{"compound": "FeAs₄", "space_group": "C2/m", "method": "r2SCAN", "lattice parameter along the a axis [Å]": 10.29, "lattice parameter b [Å]": 3.752, "unit-cell parameter c [Å]": 4.956}
{"compound": "Al₃PAsSb", "space_group": "P3m1", "system": "(0001) biaxial strain ε_∥ = +2.4%, ordered-cell indexing", "method": "PBEsol", "lattice parameter along the a axis [Å]": 4.175, "unit-cell parameter c [Å]": 9.897}
{"compound": "PdRh₂", "space_group": "P3̄m1", "method": "r2SCAN", "lattice parameter along the a axis [Å]": 2.711, "unit-cell parameter c [Å]": 6.649}
{"compound": "Cu₄Nb₅Si₄", "space_group": "I4/m", "system": "Pd_Cu defect, substituted fraction x = 1/12", "method": "r2SCAN", "lattice parameter along the a axis [Å]": 10.20, "unit-cell parameter c [Å]": 3.599, "mean dopant–neighbour distance over the 12 closest atoms [Å]": 2.692, "ΔV/V (per-atom volumes) [%]": 0.724}
{"compound": "W₂InLiO₈", "space_group": "C2/c", "system": "N_O defect (site 4 of 4), substituted fraction x = 1/32", "method": "HSE06", "lattice parameter along the a axis [Å]": 9.627, "lattice parameter b [Å]": 11.73, "unit-cell parameter c [Å]": 4.945, "mean dopant–neighbour distance over the 3 closest atoms [Å]": 2.052, "ΔV/V (per-atom volumes) [%]": 0.187}
{"compound": "Ca₃As₂P", "space_group": "P6̄2m", "method": "r2SCAN", "lattice parameter along the a axis [Å]": 7.772, "unit-cell parameter c [Å]": 5.865}
{"compound": "BaZrIr", "space_group": "P4/nmm", "method": "r2SCAN", "lattice parameter along the a axis [Å]": 4.691, "unit-cell parameter c [Å]": 7.710, "ρ_calc [g/cc]": 8.237, "nearest-neighbor distance averaged over all atoms [Å]": 2.996, "shortest interatomic distance [Å]": 2.687}
{"compound": "AlWO₄", "space_group": "Cmmm", "system": "Sn_W defect, substituted fraction x = 1/4", "method": "r2SCAN", "lattice parameter along the a axis [Å]": 6.343, "lattice parameter b [Å]": 6.566, "unit-cell parameter c [Å]": 2.916, "mean dopant–neighbour distance over the 6 closest atoms [Å]": 2.043, "ΔV/V (per-atom volumes) [%]": 1.856}
{"compound": "wurtzite-stannite Cu₂MgSiSe₄", "system": "Sn_Se defect (site 1 of 3), doped with 6.25% tin", "method": "r2SCAN", "lattice parameter along the a axis [Å]": 7.774, "lattice parameter b [Å]": 6.950, "unit-cell parameter c [Å]": 6.600, "mean dopant–neighbour distance over the 4 closest atoms [Å]": 2.618, "ΔV/V (per-atom volumes) [%]": 1.447}
{"compound": "SnIn", "space_group": "P6̄m2", "system": "Ga_In defect, substituted fraction x = 1/18", "method": "r2SCAN", "remark": "doubtful: the k-mesh, or the interpolation on it, may be too coarse", "lattice parameter along the a axis [Å]": 3.254, "unit-cell parameter c [Å]": 5.792}
{"compound": "ordered In₀.₂₅Ga₀.₂₅Al₀.₅P₀.₅Sb₀.₅", "space_group": "Cm", "method": "r2SCAN", "lattice parameter along the a axis [Å]": 15.46, "lattice parameter b [Å]": 4.159, "unit-cell parameter c [Å]": 7.235, "ρ_calc [g/cc]": 4.374, "nearest-neighbor distance averaged over all atoms [Å]": 2.506, "angle β between the conventional lattice vectors a and c [°]": 117.4}
{"compound": "Co₂FeScC", "space_group": "P4/mmm", "method": "r2SCAN", "lattice parameter along the a axis [Å]": 3.807, "unit-cell parameter c [Å]": 3.796}
{"compound": "In₆PAs₃Sb₂", "space_group": "P4̄m2", "method": "r2SCAN", "lattice parameter along the a axis [Å]": 4.402, "unit-cell parameter c [Å]": 18.68}
{"compound": "melilite-type MgBa₂Ge₂O₇", "system": "In_Ge defect, substituted fraction x = 1/4", "method": "r2SCAN", "lattice parameter along the a axis [Å]": 8.452, "unit-cell parameter c [Å]": 5.626, "mean dopant–neighbour distance over the 4 closest atoms [Å]": 2.038, "ΔV/V (per-atom volumes) [%]": 2.700}
{"compound": "Cr₇Se₈", "space_group": "C2/m", "method": "PBEsol", "lattice parameter along the a axis [Å]": 11.65, "lattice parameter b [Å]": 7.375, "unit-cell parameter c [Å]": 8.371, "experiment": "b = 7.374 Å (diffraction, on the paper's own axes)"}
{"compound": "Ni₆Pd₃FeMn₂", "space_group": "Amm2", "method": "r2SCAN", "lattice parameter along the a axis [Å]": 3.601, "lattice parameter b [Å]": 5.241, "unit-cell parameter c [Å]": 15.70}
{"compound": "ordered Ge₀.₂₅Si₀.₇₅", "space_group": "P4̄m2", "method": "r2SCAN", "lattice parameter along the a axis [Å]": 3.888, "unit-cell parameter c [Å]": 10.97}
{"compound": "TaLaBa₂O₆", "space_group": "R3̄", "system": "Nb_Ta defect, doped with 14.3% niobium", "method": "HSE06", "lattice parameter along the a axis [Å]": 6.140, "unit-cell parameter c [Å]": 14.79, "mean dopant–neighbour distance over the 6 closest atoms [Å]": 1.996, "ΔV/V (per-atom volumes) [%]": -0.042}
{"compound": "cubic perovskite BaMoO3", "space_group": "Pm-3m", "system": "Cs substituting for Ba, 1 in 8", "method": "r2SCAN", "lattice parameter along the a axis [Å]": 4.039, "mean dopant–neighbour distance over the 12 closest atoms [Å]": 2.914, "ΔV/V (per-atom volumes) [%]": 0.105}
{"compound": "Ga₂S₂Te", "space_group": "I4₁md", "system": "As_Te defect, substituted fraction x = 1/6", "method": "r2SCAN", "lattice parameter along the a axis [Å]": 7.102, "unit-cell parameter c [Å]": 10.26, "mean dopant–neighbour distance over the 2 closest atoms [Å]": 2.444, "ΔV/V (per-atom volumes) [%]": -0.771}
{"compound": "Ti2NbAl5", "space_group": "I4/mmm", "system": "In substituting for Al (next to 8 Al and 4 Nb), 1 in 25", "method": "r2SCAN", "lattice parameter along the a axis [Å]": 3.955, "unit-cell parameter c [Å]": 16.41, "mean dopant–neighbour distance over the 12 closest atoms [Å]": 2.900, "ΔV/V (per-atom volumes) [%]": 1.140}
{"compound": "SnCdAg₂STe₃", "space_group": "Cm", "method": "r2SCAN", "lattice parameter along the a axis [Å]": 8.781, "lattice parameter b [Å]": 8.976, "unit-cell parameter c [Å]": 7.685}
{"compound": "Ta₂Ba₄O₉", "space_group": "P6₃/m", "system": "Y_Ba defect (site 2 of 3), substituted fraction x = 1/8", "method": "r2SCAN", "lattice parameter along the a axis [Å]": 6.063, "unit-cell parameter c [Å]": 15.62, "mean dopant–neighbour distance over the 6 closest atoms [Å]": 2.244, "ΔV/V (per-atom volumes) [%]": -6.461}
{"compound": "InTi₄GeC₂", "space_group": "P6̄m2", "method": "r2SCAN", "lattice parameter along the a axis [Å]": 3.110, "unit-cell parameter c [Å]": 13.52, "ρ_calc [g/cc]": 5.908, "nearest-neighbor distance averaged over all atoms [Å]": 2.308, "shortest interatomic distance [Å]": 2.110}